Calculated properties

formula	symmetry	theory	remark	result	observed
Fe3Al2Si4	Cmcm	OFR2	-	spin magnetic moment of Fe 0.00 Bohr magnetons	-
rhombohedral Sb	R-3m	PBE+D3	-	unit-cell parameter a 4.322 Å; length of lattice vector c 11.030 Å	a = 4.299, c = 11.251 Å (A7, 293 K)
cadmium dichloride	R-3m, No. 166	r²SCAN+D3	the highest of several in any direction	longitudinal optical phonon frequency at the Γ point 237 cm^-1	-
cerium tritelluride	Cmcm, No. 63	BEEF-vdW	-	V/N 32.9 Å³/atom	CeTe3 (Ama2): volume 31.13 Å³/atom (diffraction)
dicerium trioxide	P-3m1, No. 164	PBE0	-	unit-cell parameter a 3.865 Å; length of lattice vector c 6.098 Å	a = 3.89, c = 6.07 Å (D5_2 type)
natalyite (NaVSi2O6)	-	HSE	-	spin magnetic moment of V 1.52 Bohr magnetons	-
ScAu2	I4/mmm	GGA-PBEsol	-	unit-cell parameter a 3.509 Å; length of lattice vector c 8.689 Å	a = 3.508, c = 8.725 Å (MoSi2 type)
orthorhombic perovskite strontium zirconium trioxide	Pnma, No. 62	r²SCAN+D4	-	unit-cell parameter a 5.829 Å; lattice parameter b 8.193 Å; length of lattice vector c 5.784 Å	a = 4.1 Å (perovskite, on the paper's own axes)